Simulation summary

SCAN gives ScPt5 [P6/mmm] a density of states N(E) averaged over approximately EF ± 0.4 eV of 0.676 states/eV per atom.
PBEsol gives an Al substitutional on Mo (Al_Mo) in powellite (calcium molybdate) (dopant: Al, 25%) a calculated largest eigenvalue gap in the neighborhood of the Fermi level of 2.752 eV and a calculated energy separation between the highest filled and lowest empty states of 0.000 eV. When undoped CaMoO4 (I41/a) is measured, the band gap is 3.87 eV (powder, optical band gap).
vdW-DF2 predicts that a (100)-oriented monoclinic Ru2Ir3Co2 surface [C2/m] (thickness t = 4.3 Å) has a calculated electronic band gap of 0.00 eV.
HSE06 predicts that a (010)-oriented monoclinic Ba2N2At surface [C2/c] (thickness t = 6.6 Å) (remark: doubtful: it includes the strain energy of another functional's geometry) has a γ_surf of 0.32 J m⁻².
vdW-DF-cx gives S substituting for Br in rock-salt RbBr [Fm-3m] (1 in 16) a net spin magnetisation per cell of 1 μ_B and a maximum local spin moment of 0.851 μ_B.
HSE03 gives a Pt substitutional on Ta (Pt_Ta) in cubic KTO [Pm-3m] (1 in every 7 substituted) a calculated largest eigenvalue gap in the neighborhood of the Fermi level of 2.882 eV, a calculated energy separation between the highest filled and lowest empty states of 0.332 eV, a net spin magnetisation per cell of 1 μ_B and a maximum local spin moment of 0.402 μ_B. Experimentally, KTaO3 (Pm-3m) has a band gap of 3.6 eV (n-type).
PBEsol predicts that triclinic Co5Ni2Al7 [P-1] (remark: doubtful: it relaxed to a cell whose proportions differ from the given one's by over 8%) has a density of states N(E) averaged over approximately EF ± 0.4 eV of 0.570 states/eV per atom, a DOS spin polarization near EF of 2.68 % and a maximum local spin moment of 0.125 μ_B.
BEEF-vdW predicts that a neutral La-on-Ag antisite defect (La_Ag) (4-fold site) in tetragonal La2Ag3Zn4In [P-4m2] (supercell size: 30 atoms) has a density of states N(E) averaged over approximately EF ± 0.4 eV of 0.700 states/eV per atom.
LDA gives the (110) surface of BaSrTe2 [P4/mmm] (10.2 Å film) a conduction band minimum below the vacuum level of 2.89 eV.
WC predicts that an As substitutional on Te (As_Te) (site 1 of 3) in triclinic Sc4STe5 [P-1] (1 in every 15 substituted) has a density of states N(E) averaged over approximately EF ± 0.4 eV of 0.302 states/eV per atom.
PBEsol+DMFT predicts that a (010)-oriented double perovskite La2ZnRhO6 surface (thickness t = 8.5 Å) has a calculated electronic band gap of 0.00 eV.
r²SCAN predicts that monoclinic Cd3Zn2Te5 [Cm] has a volume per atom of 32.4 Å^3/atom.
PBEsol predicts that a (101) thin film of CoIn2 (thickness ~8 Å, Ir replacing the outermost Co atoms) has a vacuum work function of 4.35 eV.
SevenNet-l3i5 (machine-learned potential) predicts that a Si substitutional on As (Si_As) (site 1 of 3) in orthorhombic La2RhCo3As4 [C222] (1 in every 12 substituted) has a substitution energy E_sub of 0.05 eV.
r²SCAN+D3(BJ)+SOC gives a (100)-oriented tetragonal HfIr2In surface [I4/mmm] (thickness t = 4.3 Å) (remark: doubtful) a density of states N(E) averaged over approximately EF ± 0.2 eV of 0.747 states/eV per atom.
HSE12s gives a (100)-oriented monoclinic Hf2Ta3VC6 surface [C2/m] (thickness t = 14.1 Å) a density of states N(E) averaged over approximately EF ± 0.2 eV of 0.266 states/eV per atom.
r²SCAN predicts that a Co substitutional on Zr (Co_Zr) in rhombohedral Zr3O [R-3c] (1 in every 24 substituted) has an a-axis length of 5.652 Å, a c lattice constant of 15.48 Å, an average of the 2 shortest interatomic distances from the doping site of 2.618 Å and a ΔV/V (per-atom volumes) of -0.732 %.
PBEsol gives LuTaO4 [C2/m] a volume per atom of 14.6 Å^3/atom. As measured, LuTaO4 (P2/c) has a volume of 11.92 Å³/atom (diffraction).
r²SCAN+D3(BJ) predicts that a (10-10)-oriented trigonal CaZnO2 surface [P3121] (thickness t = 15.7 Å) has a calculated minimum direct band gap of 2.708 eV.
LDA gives neutral O in an interstitial position (O_i) in monoclinic Sn2GeSi [Cm] (supercell size: 24 atoms) (remark: doubtful: the average over energy may be far from the value at the Fermi level itself, and can even change the other way) a density of states N(E) averaged over approximately EF ± 0.4 eV of 0.056 states/eV per atom.
HSE06 gives the neutral Au vacancy (V_Au) in trigonal Ni2AuInSb [P3m1] (vs. pure elements, 45 atoms/cell) (remark: doubtful: it includes the strain energy of another functional's geometry) a defect formation energy of 0.88 eV.
BEEF-vdW predicts that tetragonal NbCu2 [I4/mmm] has a calculated electronic band gap of 0.00 eV.
HSE06 gives a (10-11)-oriented hexagonal cadmium oxide surface [P63/mmc] (thickness t = 8.2 Å) a VBM depth below vacuum of 6.68 eV.
HSE06 gives a (101)-oriented tetragonal Sc2NiAl4Ge2 surface [I4/mmm] (thickness t = 7.8 Å) a calculated electronic band gap of 0.00 eV.